Task: estimate the PBEsol result for ordered Cs₀.₅K₀.₅MgSb₀.₂₅As₀.₇₅ [I4mm, #107] (remark: without LO-TO splitting).
Answer: highest optical phonon frequency at Γ 305 cm-1

Experimentally, Zr2Ga (I4/mcm) has a formation enthalpy of -160 kJ/mol (give or take 0.022, by direct synthesis calorimetry).
Q: What does RPA@r2SCAN give for Zr₂Ga [I4/mmm, #139]?
A: The formation energy from the elements is -0.38 eV atom⁻¹.

Task: estimate the PBEsol+D3(BJ) result for ordered InSbTe₀.₅S₁.₅Se [Pm, #6] (remark: doubtful: it includes the strain energy of another functional's geometry).
Answer: enthalpy of mixing ΔH_mix from the P21/m end members InSbS₂Se and InSbTe₂Se 42.06 meV atom⁻¹

Q: What does LDA give for ordered InP₀.₅As₀.₅ [P-4m2, #115]?
A: The volume per atom is 26.0 Å3/atom.

Task: estimate the LDA result for Au₃Si [Pmm2, #25].
Answer: mean density of states in a window of roughly ±0.2 eV centred on EF 0.295 states/eV per atom and mean magnitude of the group velocity on the Fermi surface 9.405 10⁵ m/s

Task: estimate the revPBE0 result for Ga2BiPO8 [Cmmm].
Answer: theoretical bandgap energy 2.02 eV

Q: What does optPBE-vdW give for LaPtBN [P4/nmm]?
A: The formation energy from the elements is -1.19 eV atom⁻¹.

Q: What does PBEsol give for rubidium lithium sulfate [F-43m, #216]?
A: The VRH shear modulus G is 14.63 GPa, the Young's modulus E in the Hill approximation is 39.44 GPa, the C11 is 51.79 GPa, the C12 is 38.94 GPa and the C44 is 25.15 GPa.